Simulation summary

## AlGaO6Sc2 (Cm, No. 8)
DFT-PBE results
remark: doubtful
hole mass (harmonic mean over directions): 3.211 m_e

## Ga2InN3 (Cm, No. 8), under biaxial strain of +2% in the (100) plane, other dimensions fixed
DFT-PBE results
remark: doubtful: the gap is so narrow that the bands may be inverted
hole mass (harmonic mean over directions): 0.120 m_e

## Cu2GaInSe4 (I-42m, No. 121), uniaxially strained by +0.75% along [001]
DFT-PBE results
lattice constant a: 5.771 Å
lattice constant c: 11.59 Å
density: 5.402 g/cm³
mean distance to the nearest neighbour: 2.473 Å
shortest distance from In to its first shell of neighbours: 2.652 Å
longest distance from In to its first shell of neighbours: 2.652 Å

## AlB4Ta (Pmmm, No. 47)
revPBE results
volume: 8.9 Å³/atom

## CsO3Cl (R3m)
DFT-PBEsol results
calculated smallest direct gap: 5.196 eV

## GeSeSn2Te2 (P-3m1, No. 164), +1.2% [0001]/[1-100] shear strain
WC results
calculated band gap: 0.00 eV

## AlN3Sc2 (I-4m2, No. 119)
DFT-PBEsol results
lowest optical phonon at the zone centre (negative if imaginary): 173.3 cm⁻¹
mean electronic relative permittivity: 6.279
long-wavelength refractive index (mean over directions): 2.506
birefringence (extraordinary less ordinary index): 0.034

## SnGe3Se4 (Pm)
GLLB-SC results
mean electron mass: 0.25 m_e

## AlCu2Ir (R3m, No. 160), at a pressure of 7.5 GPa
DFT-PBEsol results
density of states within about 0.2 eV of the Fermi level: 0.436 states/eV per atom

## AlIn3N6Y2 (Cm, No. 8), with the lattice vectors of Y2Sc3AlN6
revTPSS results
calculated band gap: 0.58 eV

## Pb4C3Ge (P-4m2), +3% biaxial strain in the (001) plane
PET-OMAD-S (machine-learned potential) results
volume: 21.7 Å³/atom

## HfO9Pb3Ti2 (Pmm2, No. 25)
DFT-PBEsol results
density: 8.740 g/cm³
mean distance to the nearest neighbour: 2.020 Å
lattice constant a: 3.967 Å
lattice constant b: 11.78 Å
mean distance from the Hf site to its 6 nearest neighbours: 2.074 Å

## ErYAgCd (F-43m)
DFT-PBEsol results
calculated band gap: 0.00 eV

## ScLuO3 (P3m1), -3% uniaxial strain along [1-100], other dimensions held
PET-OMat-S (machine-learned potential) results
energy relative to the unstrained cell: 9.177 meV/atom
uniaxial stress, positive in tension: -8.445 GPa

## PdRuSn8 (I-4c2, No. 120)
SevenNet-0 (machine-learned potential) results
lowest optical phonon at the zone centre (negative if imaginary): 18.81 cm⁻¹

## AlCoTi (I4mm, No. 107)
DFT-PBEsol results
density of states within about 0.2 eV of the Fermi level: 0.940 states/eV per atom
mean Fermi velocity: 2.336 10⁵ m/s
shear modulus (Hill average): 75.28 GPa
Young's modulus (Hill average): 194.3 GPa
elastic constant C11: 259.8 GPa
elastic constant C12: 85.60 GPa

## Ga2SeTe (P-6m2, No. 187)
HSE06@PBE results
calculated band gap: 0.75 eV
experimental value: GaTe0.5Se0.5 (alloy, monoclinic, C2/m): band gap 1.8 eV (nanostructure, photoluminescence)

## LiCl (P63mc)
r2SCAN+D4 results
energy relative to the rocksalt structure: 11.94 meV/atom

## rock-salt NTi, (001) in-plane biaxial strain of +1.5%
PET-MAD-S 1.6 (machine-learned potential) results
lowest optical phonon at the zone centre (negative if imaginary): 494.0 cm⁻¹

## N8Nb7Ta (Pmm2, No. 25)
DFT (r2SCAN) results
longest distance from Ta to its first shell of neighbours: 2.203 Å

## wurtzite-derived N2SiZn, (001) in-plane biaxial strain of +1%
DFT-PBEsol results
calculated band gap: 3.24 eV

## cubic SrHfO3 (Pm-3m)
r2SCAN0 results
calculated smallest direct gap: 6.811 eV
experimental value: SrHfO3 (Pnma): band gap 6.1 eV (film, spectroscopic ellipsometry)

## O6SnSr2Ti (Pmm2, No. 25)
DFT-PBEsol results
remark: doubtful: it includes the strain energy of another functional's geometry
energy of formation: -2.75 eV/atom

## B1 AlN, under biaxial strain of -3% in the (001) plane, other dimensions fixed
GW (G0W0 from LDA) results
calculated smallest direct gap: 7.846 eV
experimental value: AlN (F-43m): smallest direct gap 5.93 eV (film, spectroscopic ellipsometry)